DFT results

Calculations on CsInTe2 (C2/c, #15) with HSE06 yield a cell parameter a of 12.588 Å, a lattice constant b of 12.589 Å, a c of 18.313 Å and a unit-cell angle β of 99.86 degrees.

In the lab, YPO4 (I41/amd) shows a = 6.89, c = 6.04 Å (xenotime, natural mineral). Calculations on xenotime YPO4 (I41/amd) with r2SCAN+D3 yield a cell parameter a of 6.879 Å and a c of 6.017 Å.

Experimentally, CuAlSe2 (I-42d) has a = 5.617, c = 10.92 Å (chalcopyrite, 298 K). With r2SCAN+rVV10, we obtain for chalcopyrite CuAlSe2 (I-42d, #122) a cell parameter a of 5.571 Å and a c of 11.011 Å.

When Nd4InSbS9 (P43212) is measured, a = 10.072, c = 27.829 Å (293 K, diffraction). Calculations on Nd4InSbS9 (P43212, #96) with RPBE yield a cell parameter a of 10.412 Å and a c of 28.375 Å.